compound & space group & case & method & remark & result & experimental value \\
\hline
Ge2N2O & Cmc21, #36 & (010) face, 11.6 Å thick & GGA-PBEsol & - & E_vac − E_CBM 4.78 eV & - \\
Nb2O5 & P21/m & sheet, 1 layer & PBE+D3(BJ) & - & E_vac − E_CBM 6.40 eV & Nb2O5 (phase not stated): electron affinity 4.33 eV \\
Al2PSb & P-4m2, #115 & - & PBE+D3(BJ) & - & calculated widest DOS gap near the Fermi level EF 0.633 eV; calculated energy gap between occupied and unoccupied states 0.633 eV & - \\
Li (metallic lithium) & P-3m1, #164 & substitutional gallium (GaLi), 1/72 substitution & GGA-PBE & - & N(E) within ~0.4 eV of EF 0.459 states/eV per atom & - \\
Ba2Sr2HfZr3O12 & P-1 & - & GGA-PBE & - & alloy formation enthalpy from the Cmcm parent compounds BaSrHf2O6 and BaSrZr2O6 0.229 meV per atom & - \\
Mo4S3Se5 & P3m1, #156 & antimony at the sulfur position (SbS) (site 3 of 3), 1/9 substitution & DFT-LDA & - & calculated energy gap between occupied and unoccupied states 0.000 eV & - \\
SiO2 (silicon dioxide) & C2221, #20 & (110) face, 4.4 Å thick & HSE06@PBE & - & calculated smallest valence-to-conduction band gap at the same k-point 7.466 eV & bulk SiO2 (P42/mnm): optical gap 8.75 eV (single crystal, 290 K, optical absorption threshold) \\
FeCoB & Ima2 & neutral Fe vacancy, under +1.5% of biaxial strain in the (001) plane ({100} on the underlying tetragonal axes), 24-atom cell, from the pure elements & MACE-MPA-0 (machine-learned potential) & - & formation energy 1.97 eV & - \\
AlCo & P4/mmm, #123 & - & DFT-LDA & - & mean atomic volume 11.0 Å³/atom & - \\
Ta3WC2 & P3m1, #156 & neutral vacancy on the carbon sublattice (VC) (next to 3 Ta and 3 W), 24-atom supercell & GGA-PBE & - & N(E) within ~0.4 eV of EF 0.489 states/eV per atom & - \\
ZrPbH3 & Cmcm, #63 & - & GGA-PBE & - & mass density 7.680 g/cc; average nearest-neighbor distance ⟨dNN⟩ 1.984 Å; cell length a 3.793 Å; unit-cell edge length b 11.79 Å; cell parameter along the c axis 5.829 Å; mean bond length at the Pb site for 2-fold coordination 2.013 Å & - \\
HfTa4C5 & C2/m & (100) surface, 4.6 Å film & GGA-PBEsol & - & N(E) within ~0.2 eV of EF 0.581 states/eV per atom & - \\
RbLaO2 & R-3m, #166 & (11-20) face, 7.5 Å thick & PBE+D3 & - & calculated energy gap 2.06 eV & - \\
LiAgF4 & P21/c, #14 & - & rev-vdW-DF2 & doubtful: it includes the strain energy of another functional's geometry & E_f -1.67 eV/atom & - \\
LaGeSn & I-4m2, #119 & - & r²SCAN & - & E_f -0.66 eV/atom & - \\
AgIn & C2/m, #12 & (100) face, 9.6 Å thick & r²SCAN & - & average nearest-neighbor distance ⟨dNN⟩ 2.898 Å; distance between the top and bottom atomic planes of the slab 7.739 Å; shortest nearest-neighbor distance 2.847 Å & - \\
TiGeSi & P2/c & (001) surface, 12.1 Å film & DFT-LDA & - & N(E) within ~0.2 eV of EF 0.596 states/eV per atom & - \\
Al3GaO6 & R3, #146 & tin at the aluminum position (SnAl) (site 2 of 3), 1/12 substitution & RPBE+D3 & doubtful: it includes the strain energy of another functional's geometry & energy of substitution 6.33 eV & - \\
In3GaTe4 & I-42m, #121 & - & PET-MAD-S 1.6 (machine-learned potential) & - & E_f -0.38 eV/atom & - \\
CuAu-ordered Ga2SbAs & - & - & PET-MAD-S 1.6 (machine-learned potential) & - & Debye temperature from elastic constants 284.1 K & - \\
HgZnS2 & P3m1, #156 & (11-20) face, 5.9 Å thick & GGA-PBE & - & E_vac − E_CBM 4.09 eV & - \\
HfS2 (hafnium disulphide) & - & chlorine at the sulfur position (ClS) in a sheet, 1/24 substitution & GGA-PBE & - & electron work function 5.07 eV & - \\
rhombohedral double perovskite Ba2BiTaO6 & - & neutral vacancy on the tantalum sublattice (VTa), 40-atom supercell, elemental reference states & GGA-PBE & doubtful & formation energy 11.27 eV & - \\
AlTaO4 (aluminium tantalate) & C2/m, #12 & chlorine at the oxygen position (ClO) (site 1 of 4), 1/24 substitution & SevenNet-0 (machine-learned potential) & - & energy of substitution 4.40 eV & - \\
Hf2SnGeO8 & I-4m2, #119 & - & r²SCAN & - & mean atomic volume 12.3 Å³/atom & - \\
ZrO2 & P42/nmc & (100) surface, 5.4 Å film & HSE & - & calculated smallest valence-to-conduction band gap at the same k-point 4.037 eV & ZrO2 (tetragonal, P42/nmc): smallest direct gap 5.87 eV (film, nanostructure, 5 nm layers in Al2O3 nanolaminate, Al2O3 absorption subtracted, optical transmission and reflection) \\
Al (aluminium) & - & (110) slab, around 7 angstroms thick, outermost aluminum swapped out for iron & GGA-PBEsol & - & average nearest-neighbor distance ⟨dNN⟩ 2.333 Å; height difference Δz between the highest and lowest atoms 4.492 Å; nearest-neighbor distance between a substituted site and the rest of the film 2.246 Å & - \\
ZrSnS4 & P2/m & sheet, 2 layers & HSE & - & calculated smallest valence-to-conduction band gap at the same k-point 1.797 eV & - \\
zincblende magnesium selenide & - & - & GGA-PBEsol & - & electron effective mass m* 0.19 m0 & - \\
rock-salt silver(I) chloride & Fm-3m, #225 & (001) face, 5.4 Å thick & GGA-PBEsol & - & E_vac − E_CBM 4.46 eV & AgCl (Fm-3m): electron affinity 3 eV \\
ZnCl2 (zinc dichloride) & I-42d, #122 & (110) face, 8.3 Å thick & GGA-PBE & - & ionization energy 7.71 eV & - \\
Pd (palladium) & - & (10-10) slab, around 9 angstroms thick, outermost palladium swapped out for copper & GGA-PBEsol & - & average nearest-neighbor distance ⟨dNN⟩ 2.521 Å; height difference Δz between the highest and lowest atoms 6.618 Å; nearest-neighbor distance between a substituted site and the rest of the film 2.521 Å & - \\